Simulation summary

r2SCAN run on Sn4S5Se2Te (space group Cm, No. 8), +2.25% equibiaxial strain in (001), other strain components zero finished: energy relative to the unstrained cell = 7.940 meV/atom, mean in-plane stress, positive in tension = 2.138 GPa
HSE06@PBE run on ZnCl2 (space group R-3m) finished: calculated band gap = 5.65 eV
LDA run on In2PAs (space group I-42d), +0.5% uniaxial strain along [001] finished: volume = 26.3 Å³/atom
PBE run on PbFI, 2D form, +1.5% equibiaxial in-plane strain finished: energy relative to the unstrained cell = 1.955 meV/atom, mean in-plane stress, positive in tension = 0.801 N/m
SevenNet-0+D3(BJ) (machine-learned potential) run on ScSb3Se2Te4 (space group R3m, No. 160) finished: volume = 28.8 Å³/atom
HSE06@PBE run on ordered MoS1.5Se0.5 (space group P2_1/m, No. 11) finished: calculated smallest direct gap = 1.847 eV
PBEsol run on barium ruthenium tin oxide (Ba2RuSnO6) (space group P4/mmm, No. 123), +1% equibiaxial strain in (001), other strain components zero finished: density of states within about 0.2 eV of the Fermi level = 0.374 states/eV per atom, energy relative to the unstrained cell = 2.720 meV/atom, mean in-plane stress, positive in tension = 3.114 GPa
PBEsol run on GaAl2P3 (space group Imm2) finished: calculated band gap = 1.51 eV
PBEsol run on WMoO6 (space group P4mm) (remark: without LO-TO splitting) finished: top optical phonon = 1009 cm-1
PET-MAD-S 1.6 (machine-learned potential) run on ordered CdSe0.5Te0.5 (space group P3m1, No. 156), -1.5% equibiaxial strain in (11-20), other strain components zero (remark: without LO-TO splitting) finished: top optical phonon = 178 cm-1
PBE run on HfSiC2 (space group P3m1) finished: lowest optical phonon at the zone centre (negative if imaginary) = 33.62 cm⁻¹
PBE0@PBE run on silver gold oxide (AgAuO) (space group Cmme, No. 67) finished: calculated band gap = 2.28 eV
r2SCAN+D3(BJ) run on sulfur (space group P3_221, No. 154), biaxially strained by +1.5% in the (0001) plane finished: hole mass (harmonic mean over directions) = 1.508 m_e, energy relative to the unstrained cell = 0.546 meV/atom, mean in-plane stress, positive in tension = 0.355 GPa
SevenNet-l3i5 (machine-learned potential) run on RuNiAl3 intermetallic (space group I4mm, No. 107) finished: shear modulus (Hill average) = 41.27 GPa, Young's modulus (Hill average) = 113.0 GPa, elastic constant C11 = 179.6 GPa, elastic constant C12 = 133.6 GPa, elastic constant C13 = 117.2 GPa, elastic constant C33 = 193.3 GPa
HSE06@PBE run on sodium aluminum molybdate (space group P-3m1, No. 164), at p = 1.5 GPa finished: calculated band gap = 5.68 eV; vs experiment: NaAlMo2O8 (monoclinic, C2/c) at ambient pressure: optical gap 4.5 eV (ceramic, diffuse reflectance)
GW (G₀W₀@PBE) run on indium gallium aluminum oxide (InGa2AlO6) (space group R3, No. 146), biaxially strained by -1.5% in the (0001) plane finished: calculated smallest direct gap = 4.370 eV
EAM (force field) run on L12 Ni3Ti (space group Pm-3m, No. 221) finished: lowest optical phonon at the zone centre (negative if imaginary) = 172.7 cm⁻¹
PET-OMat-S (machine-learned potential) run on LiZr2S4 (space group C2/m) finished: bulk modulus = 43 GPa
MACE-MPA-0+D3(BJ) (machine-learned potential) run on SrZr3O6 (space group R32), at 15 GPa finished: volume = 12.2 Å³/atom
r2SCAN0 run on Cd5PbS3Se3 (space group Cm, No. 8) finished: calculated band gap = 2.50 eV
AM05 run on Hf2Ag intermetallic (space group I4/mmm, No. 139), +3% equibiaxial strain in (001), other strain components zero finished: calculated band gap = 0.00 eV
PBEsol run on ZrGe2N4 (space group R3m, No. 160), uniaxially strained by +3% along [0001], zero transverse strain finished: uniaxial stress, positive in tension = 6.295 GPa
PET-OMAD-S (machine-learned potential) run on fcc iridium, at p = 5 GPa finished: volume = 13.9 Å³/atom; vs experiment: Ir (Fm-3m) at ambient pressure: volume 14.15 Å³/atom (diffraction)
PBE0@PBE run on BiNa2SbO6 (space group R3, No. 146) finished: calculated smallest direct gap = 4.011 eV